Experimentally, Pb4Sb6S13 (P1) at ambient pressure has a volume of 25.01 Å³/atom (diffraction). Pb4Sb6S13 [P1] (at 0.5 GPa) was studied in rVV10, where its volume per atom equals 26 Å^3/atom.
Within WC, a sheet of WMoS3Se (+2% uniaxial strain in its plane, at right angles to a shortest lattice vector, other dimensions held) (remark: doubtful) is found to have an electron affinity (EA) of 4.4 eV.
Within HSE06, LuTaN2O [P21/c] (on the lattice of LaTaN2O) is found to have a theoretical band gap of 2.7 eV.
Within WC, CdZr2Mo [P4/mmm] (remark: doubtful) is found to have a ⟨v_F⟩ of 3.520 10⁵ m/s.
Mn2NiMoO6 [R3] was studied in PBEsol (remark: doubtful), where its ΔH_f equals -1.6 eV atom⁻¹.
Within HSE06, lutetium carbide (Lu2C) [R-3m] (on the lattice of Y2C) is found to have a Debye temperature derived from elastic moduli of 246.2 K.
silver cadmium tin selenide (Ag2CdSnSe4) [Fmm2] was studied in HSE06, where its theoretical band gap equals 0.7 eV.
intermetallic WPd3Cu2 [P4/mmm] (-1% biaxial strain in the (001) plane) was studied in PET-OMAD-S (machine-learned potential), where its volume per atom equals 14 Å^3/atom.